DFT results

## SiP (silicon phosphide) (space group P-3m1, #164), -2% equibiaxial strain in (0001)
HSE06+D3(BJ) results
calculated band gap Eg: 1.13 eV
measured: unstrained SiP (Cmc21): band gap 1.71 eV

## CdRh2In (space group Fm-3m, #225)
PBEsol results
DOS within ~0.2 eV of EF: 0.359 states/eV per atom
average Fermi velocity: 6.080 10⁵ m/s

## cristobalite-type PNO (space group I2_12_12_1, #24), -3% equibiaxial strain in (010)
SCAN results
calculated band gap Eg: 5.53 eV

## LiFeF6 (space group R-3)
HSE06 results
frequency of the lowest Γ-point optical mode (negative values denote imaginary frequencies): 72.71 cm^-1

## Li3Lu2ScPt3Ge3 (space group Imm2)
PBE0-1/3+SOC results
volume per atom: 15.9 A^3/atom

## ZnAl4As4S (space group R3m, #160), +2.4% biaxial strain parallel to (0001), zero out-of-plane strain
PBEsol results
ΔE vs. the undeformed cell: 13.25 meV atom⁻¹
mean biaxial stress (tension positive): 3.786 GPa

## RuAsSe (space group P21/c)
vdW-DF3-opt1 results
remark: doubtful: it includes the strain energy of another functional's geometry
formation enthalpy: -0.42 eV atom⁻¹

## In2Ga3P2Bi3 (space group R3m, #160)
PET-OMAD-S (machine-learned potential) results
formation enthalpy: 0.01 eV atom⁻¹